{"compound": "AuSn4", "space_group": "No. 68", "method": "PET-MAD-S 1.6 (machine-learned potential)", "heat of formation [eV per atom]": 0.03, "expt.": "AuSn4 (Aea2): formation enthalpy = -39.5 kJ/mol (solution calorimetry)"}
{"compound": "MnFeCo3Pd3", "space_group": "P4mm", "system": "-0.8% biaxial strain in the (001) plane", "method": "RPBE", "computed band gap [eV]": 0.00}
{"compound": "InAl5N6", "space_group": "No. 156", "method": "DFT-PBEsol", "electron effective mass [m_0]": 0.36}
{"compound": "In4TeSe2S", "space_group": "P3m1", "method": "GW (G0W0 from PBEsol)", "computed band gap [eV]": 0.69}
{"compound": "InAlAsSb", "space_group": "No. 156", "system": "under biaxial strain of -0.75% in the (10-10) plane", "method": "SevenNet-0 (machine-learned potential)", "atomic volume [A^3/atom]": 29.7}
{"compound": "Ga5AlP6", "space_group": "P3m1", "system": "-0.5% uniaxial strain along [1-100]", "method": "DFT-PBE", "atomic volume [A^3/atom]": 20.8}
{"compound": "VPtS4", "space_group": "No. 10", "system": "under 0.5 GPa pressure", "method": "DFT-PBE", "net magnetization [μB per atom]": 0.18}
{"compound": "Ta2NbCN2", "space_group": "No. 156", "method": "PET-OMAD-S (machine-learned potential)", "bulk modulus [GPa]": 296}